First-principles data

Compound & Space group & Method & Volume [Å³/atom] & experimental value \\
\hline
body-centered cubic niobium metal & - & PBEsol & 17.5 & volume = 18.07 Å³/atom (diffraction) \\
hafnium germanate (HfGeO4) & Cmmm & WC & 11.1 & HfGeO4 (I41/a): volume = 10.34 Å³/atom (diffraction) \\